Computed values

## AlGa$_5$As$_6$ [C222]
GGA-PBE results
crystal density: 4.815 g cm⁻³
average nearest-neighbor distance ⟨d$_{NN}$⟩: 2.485 angstrom
a-axis lattice constant: 5.745 angstrom
lattice parameter b: 17.24 angstrom
c: 5.746 angstrom
mean bond length between the As site and its 4 nearest neighbours: 2.488 angstrom

## HfTaSi2 [Pmmm]
GGA-PBEsol results
crystal density: 10.67 g cm⁻³
average nearest-neighbor distance ⟨d$_{NN}$⟩: 2.639 angstrom
a-axis lattice constant: 3.681 angstrom
lattice parameter b: 3.783 angstrom
c: 4.646 angstrom
mean bond length between the Hf site and its 12 nearest neighbours: 2.866 angstrom

## alpha-PbO2-type SnO$_2$
GGA-PBE results
crystal density: 6.742 g cm⁻³
average nearest-neighbor distance ⟨d$_{NN}$⟩: 2.066 angstrom
a-axis lattice constant: 4.794 angstrom
lattice parameter b: 5.830 angstrom
c: 5.312 angstrom
mean bond length between the Sn site and its 6 nearest neighbours: 2.098 angstrom
expt.: a = 4.714, b = 5.727, c = 5.214 Å (powder, X-ray diffraction, on the paper's own axes); SnO2 (cassiterite, P42/mnm): density 6.99 g/cm³ (pure material)

## ReW$_2$O$_9$ [Cmmm]
GGA-PBE results
crystal density: 6.923 g cm⁻³
average nearest-neighbor distance ⟨d$_{NN}$⟩: 1.901 angstrom
a-axis lattice constant: 5.406 angstrom
lattice parameter b: 16.21 angstrom
c: 3.820 angstrom
mean bond length between the Re site and its 6 nearest neighbours: 1.896 angstrom

## SbGa2P2As [Imm2]
GGA-PBE results
crystal density: 4.626 g cm⁻³
average nearest-neighbor distance ⟨d$_{NN}$⟩: 2.471 angstrom
a-axis lattice constant: 3.919 angstrom
lattice parameter b: 14.11 angstrom
c: 5.169 angstrom
mean bond length between the Sb site and its 4 nearest neighbours: 2.730 angstrom

## Sc$_4$Se$_3$Te$_3$ [Pm]
GGA-PBEsol results
crystal density: 5.772 g cm⁻³
average nearest-neighbor distance ⟨d$_{NN}$⟩: 2.792 angstrom
a-axis lattice constant: 10.89 angstrom
lattice parameter b: 3.840 angstrom
c: 11.00 angstrom
angle β between the conventional lattice vectors a and c: 90.41 deg

## SnMn$_2$FeO$_6$ [R3]
GGA-PBE results
remark: not the ground state
crystal density: 5.690 g cm⁻³
average nearest-neighbor distance ⟨d$_{NN}$⟩: 2.004 angstrom
a-axis lattice constant: 5.259 angstrom
c: 13.91 angstrom
mean bond length between the Fe site and its 6 nearest neighbours: 2.099 angstrom

## TiZrSrBaO$_6$ [P4/n]
GGA-PBEsol results
crystal density: 5.788 g cm⁻³
average nearest-neighbor distance ⟨d$_{NN}$⟩: 2.128 angstrom
a-axis lattice constant: 5.709 angstrom
c: 8.099 angstrom

## Zr$_4$Ge$_3$Sn [P3m1]
GGA-PBEsol results
crystal density: 6.825 g cm⁻³
average nearest-neighbor distance ⟨d$_{NN}$⟩: 2.694 angstrom
a-axis lattice constant: 3.565 angstrom
c: 15.51 angstrom
mean bond length between the Zr site and its 4 nearest neighbours: 2.904 angstrom

## ZrNb$_2$SiO$_8$ [Pmm2]
GGA-PBEsol results
crystal density: 5.824 g cm⁻³
average nearest-neighbor distance ⟨d$_{NN}$⟩: 1.962 angstrom
a-axis lattice constant: 3.420 angstrom
lattice parameter b: 3.493 angstrom
c: 10.34 angstrom
mean bond length between the Si site and its 4 nearest neighbours: 1.918 angstrom

## MoTaN$_2$ [P3m1]
GGA-PBEsol results
crystal density: 12.42 g cm⁻³
average nearest-neighbor distance ⟨d$_{NN}$⟩: 2.179 angstrom
a-axis lattice constant: 5.731 angstrom
c: 5.733 angstrom
mean bond length between the Ta site and its 6 nearest neighbours: 2.197 angstrom

## B2 AlRu [Pm$\bar{3}$m], uniaxial strain ε = -1.2% along [001]
GGA-PBE results
crystal density: 7.884 g cm⁻³
average nearest-neighbor distance ⟨d$_{NN}$⟩: 2.597 angstrom
shortest Ru–X distance (X in the first shell): 2.597 angstrom
maximum first-shell Ru–neighbour separation r$_{max}$: 2.597 angstrom
average transverse strain: 0.384 %
expt.: unstrained AlRu (CsCl type (B2), Pm-3m): density 7.87 g/cm³ (theoretical density)